Calculated properties

compound	symmetry	case	theory	cell volume per atom [Å³/atom]	measured
21R-SiC	-	-	GFN1-xTB (tight binding)	11.3	SiC (P3m1): volume = 10.34 Å³/atom (diffraction)
monoclinic C₁₈H₁₀Cl₂N₂O₄	#14	at 6 GPa	HSE06+D3(BJ)	8.3	C18H10Cl2N2O4 (P21/c) at ambient pressure: volume = 10.73 Å³/atom (305 K, diffraction)